Sn<sub>3</sub>PdCa<sub>3</sub>Ge<sub>2</sub> in P-62m was studied in r2SCAN (remark: metallic, and in good metals electrons carry most of the heat), where its bulk/shear modulus ratio equals 2.70, its speed of longitudinal sound waves equals 3.98 km s⁻¹, its speed of sound (transverse waves) equals 1.98 km s⁻¹, its average sound speed v<sub>avg</sub> equals 2.22 km s⁻¹, its Debye characteristic temperature equals 230 K and its glass limit of κ<sub>lat</sub> equals 0.54 W/mK.
ZnHgS<sub>2</sub> in Pmc2<sub>1</sub> was studied in r2SCAN, where its number of electrons in occupied 5d states per Hg atom equals 10, its mean energy of the filled mercury 5d states measured from the valence band edge equals -6.41 eV, its number of electrons in occupied 3d states per Zn atom equals 10, its mean energy of the filled zinc 3d states measured from the valence band edge equals -6.36 eV, its number of electrons in occupied 3p states per S atom equals 5.1 and its mean energy of the filled sulfur 3p states measured from the valence band edge equals -2.73 eV.
Bi<sub>2</sub>In<sub>8</sub>Ag in C2/m was studied in r2SCAN, where its Re ε<sub>r</sub> at 633 nm wavelength equals -30 and its imaginary part of the dielectric function at 633 nm equals 26.
Pt<sub>2</sub>MgSrGe<sub>2</sub> in P-3m1 was studied in r2SCAN, where its small-sphere absorption in water over the 400–700 nm range equals 25 μm²/μm³ and its small-sphere absorption in water over the 700–1350 nm range equals 4.4 μm²/μm³.
Within r2SCAN+U, Pt<sub>2</sub>Fe<sub>2</sub>O<sub>7</sub> in Fd-3m is found to have an E above hull of 54 meV/atom, a ρ<sub>calc</sub> of 8.90 g/cm³ and a formation enthalpy with spin-orbit coupling of -1.125 eV/atom.
Within r2SCAN, CsVOF4 in Pnma is found to have a m*<sub>h</sub>,a of 7.2 m0 and a hole effective mass along [010] of 18 m0.
Within r2SCAN, RuMnAs in Pnma is found to have a net magnetization of 0.00 μ_B/atom. Experiment gives RuMnAs (P-62m) a net moment of 1.32 μB/atom (from the saturation magnetisation).
Within r2SCAN, InRh<sub>2</sub>La in P4/mmm is found to have a bulk modulus B of 120 GPa.